DFT results

Compound & Space group & System & Theory & Computed electronic band gap [eV] & measured \\
\hline
rhombohedral MnFe4 & R-3m, no. 166 & - & optPBE-vdW & 0.00 & - \\
orthorhombic MgGaNO & Pca21, no. 29 & - & DFT (LDA) & 2.12 & - \\
rhombohedral La4N2O(11-20) & R-3m, no. 166 & thickness t = 9.1 Å & DFT-HSE06 & 0.00 & - \\
trigonal Ga6SbAs5(10-10) & P31m, no. 157 & thickness t = 18.2 Å & DFT-PBEsol & 0.70 & - \\
alpha-cristobalite beryllium fluoride(001) & P41212, no. 92 & thickness t = 8.3 Å & DFT-HSE06 & 9.02 & - \\
tetragonal Ru4NiAl5(101) & P4/mmm, no. 123 & thickness t = 11.7 Å & DFT-HSE06 & 0.00 & - \\
MoNiGe & Pnma & - & OFR2 & 0.00 & - \\
gadolinium aluminate perovskite & Pnma, no. 62 & - & DFT-HSE06 & 6.77 & optical gap 7.08 eV (host exciton energy) \\
MgCu2 & P63/mmc & - & DFT-r2SCAN & 0.00 & MgCu2 (Fd-3m): band gap 0 eV (a metal, no gap) \\
tetragonal Mg2ZnCdTe4 & I-4, no. 82 & - & M05 & 3.61 & - \\
Nb4B2SnGe & P-6m2 & (11-20) surface, 4.9 Å film & HISS & 0.00 & - \\
hexagonal Ca3NiAl3Si2(10-10) & P-62m, no. 189 & thickness t = 17.7 Å & DFT-HSE06 & 0.00 & - \\
Ni10SnSiSe4 & Cmmm & - & rev-vdW-DF2 & 0.00 & - \\
hexagonal Mn5Rh(10-10) & P-62m, no. 189 & thickness t = 11.3 Å & HISS & 0.00 & - \\
KScO2 & P63/mmc & - & HSE12 & 6.02 & - \\
monoclinic Pb2Zr3O8 & C2/m, no. 12 & - & LC-ωPBE & 9.56 & - \\
tetragonal KCdAs(100) & P4/nmm, no. 129 & thickness t = 11.3 Å & optB88-vdW & 0.20 & - \\
hexagonal ScZr3In3(0001) & P63/m, no. 176 & thickness t = 12.2 Å & DFT (LDA) & 0.00 & - \\
Ti4IrCu & - & (110) film, thickness t ≈ 8 Å & DFT-HSE06 & 0.00 & - \\
orthorhombic NbW2Mo3(010) & Cmmm, no. 65 & thickness t = 9.5 Å & mBEEF & 0.00 & - \\
monoclinic Ga6PNAs3Sb & Pm, no. 6 & - & optB88-vdW & 0.00 & - \\
Cu5NiSn2 & Pmm2 & - & DFT-r2SCAN & 0.00 & - \\
Nb4GaSb2 & I4/mcm & (101) surface, 11.2 Å film & DFT-HSE06 & 0.00 & - \\
hexagonal SrPt2Si(11-20) & P6222, no. 180 & thickness t = 10.3 Å & DFT-HSE06 & 0.00 & - \\
tetragonal Fe2PtNi(100) & I4/mmm, no. 139 & thickness t = 7.3 Å & DFT (LDA) & 0.00 & - \\
orthorhombic Y2ScAu(100) & Imm2, no. 44 & thickness t = 7.1 Å & DFT-HSE06 & 0.00 & - \\
MgAgCu2 & - & (100) film, thickness ≈ 10 Å, indexed as {110} in the underlying tetragonal cell & DFT-HSE06 & 0.00 & - \\
monoclinic Ti2WCo3Al2Ge & Pm, no. 6 & - & DFT-HSE06 & 0.00 & - \\
AcZn2VN4 & I-42m & (100) surface, 13.4 Å film & DFT-r2SCAN & 0.96 & - \\
Au2In & - & (101) film, thickness ≈ 9 Å, Bi substituted for the outermost In & MS-PBEl & 0.00 & - \\
orthorhombic TaNb2Mo3 & Cmmm, no. 65 & - & HISS+SOC & 0.00 & - \\
orthorhombic CaNi2P4 & Fddd, no. 70 & - & DFT-HSE06 & 0.00 & - \\